Simulation summary

According to PBEsol, MgAl intermetallic [R-3m, #166] has a D(E) averaged from about 0.2 eV below to about 0.2 eV above E_F of 0.397 states/eV per atom and an avg. Fermi velocity v_F of 12.00 10⁵ m/s.
According to r2SCAN, NaCl-type KI (under an applied pressure of 2 GPa) has a calculated minimum direct energy gap of 4.907 eV. Experiment gives KI (rocksalt, Fm-3m) at ambient pressure a band gap of 6.2 eV.
At the PBE+U level, the lithium mercury chromium fluoride Li2HgCrF7 [Ima2, #46] shows a unit-cell edge length a of 11.12 Å, a b of 6.656 Å and a lattice constant c of 7.587 Å.
According to PBE, MnPtNi6 intermetallic [P4/mmm, #123] (under an applied pressure of 20 GPa) has a unit-cell edge length a of 3.511 Å, a lattice constant c of 7.017 Å, a mass density of 11.56 g/cm^3, an average distance from each atom to its closest neighbor of 2.449 Å, a shortest bond length from Mn to its first coordination sphere of 2.438 Å and a longest Mn–X distance (X = first-shell neighbor) of 2.482 Å.
According to LAK, Cd1 S1 Se1 Zn1 [Pmm2, #25] has a V/N of 25.1 Å³ per atom.
At the GFN1-xTB (tight binding) level, Ge5 Si2 Sn1 [P3m1, #156] (uniaxial strain ε = -0.5% along [0001]) shows a V/N of 24.5 Å³ per atom.
According to revTPSS, the potassium niobium oxide K3NbO8 [I-42m, #121] (cell parameters taken from Rb3NbO8) (remark: doubtful) has a direction-averaged hole mass m_h (harmonic mean) of 5.061 m_0.
According to LDA, Ta3Mo intermetallic [P4/mmm, #123] (-2.25% equibiaxial strain in (001)) has a unit-cell edge length a of 4.449 Å, a lattice constant c of 3.298 Å, a mass density of 16.25 g/cm^3, an average distance from each atom to its closest neighbor of 2.769 Å, a shortest bond length from Mo to its first coordination sphere of 2.769 Å and a longest Mo–X distance (X = first-shell neighbor) of 2.769 Å.
According to PET-OMAD-S (machine-learned potential), B1 In4 P5 [Cm, #8] has a Debye characteristic temperature from elastic data of 324.0 K.
At the PBEsol level, the magnesium cadmium phosphide Mg3Cd3P4 [P-42m, #111] shows a V/N of 22.1 Å³ per atom.
According to PET-MAD-S 1.6 (machine-learned potential), Al1 B6 N4 P3 [Cm, #8] (remark: doubtful: it relaxed to a cell whose proportions differ from the given one's by over 8%) has a V/N of 9.3 Å³ per atom.
According to r2SCAN, the lead hafnium tin oxide Pb2HfSnO6 [Pmm2, #25] (+2% equibiaxial strain in (010)) has a V/N of 14.3 Å³ per atom.
At the r2SCAN level, Ge2 Pb1 Se1 Te2 [P3m1, #156] shows a direction-averaged hole mass m_h (harmonic mean) of 0.251 m_0.
According to r2SCAN+D3(BJ), the niobium tungsten molybdenum sulfide NbWMo2S8 [Pmm2, #25] (-1% equibiaxial strain in (010)) has a V/N of 17.9 Å³ per atom.
At the PBEsol level, the cadmium zinc niobium sulfide CdZnNb2S7 [C2, #5] (+1.5% equibiaxial strain in (001), other strain components zero) (remark: doubtful) shows an effective mass of electrons of 1.24 m_0.
According to PBE, PtAg4 intermetallic [Immm, #71] has a D(E) averaged from about 0.2 eV below to about 0.2 eV above E_F of 0.323 states/eV per atom.
At the LDA level, Fe2PtPd intermetallic [Pmm2, #25] (cell parameters taken from Fe2PtNi) shows a net spin moment of 1.50 Bohr magnetons per atom.
According to r2SCAN, CuAl3 intermetallic [C2/m, #12] (uniaxial strain ε = +1.2% along [100]) has a D(E) averaged from about 0.2 eV below to about 0.2 eV above E_F of 0.337 states/eV per atom.
According to r2SCAN, Ir2CoNi5Si8 [Pm] has a V/N of 12.5 Å³ per atom.
According to HSE06@PBE, the sodium lithium sulfide Na5LiS6 [Amm2, #38] (+2.4% equibiaxial strain in (010)) has a calculated E_gap of 1.66 eV.
According to PBEsol, BaCaRu2O6 [I-42m] has a D(E) averaged from about 0.2 eV below to about 0.2 eV above E_F of 0.579 states/eV per atom, a spin polarization near the Fermi level of -12.56 % and a largest on-site spin moment of 1.101 μB.
At the r2SCAN level, the potassium vanadium oxide KV2O5 [Pmmn, #59] shows a largest on-site spin moment of 0.394 μB.
According to PBE, the indium hafnium oxide In2Hf2O7 [C2/m, #12] (remark: doubtful: it includes the strain energy of another functional's geometry) has a formation energy per atom of -2.50 eV per atom.
According to PBE, an ultrathin sheet of S1 Se1 Sn1 (+0.75% in-plane uniaxial strain perpendicular to the shortest lattice vector) (remark: doubtful) has an ionization potential of 6.41 eV.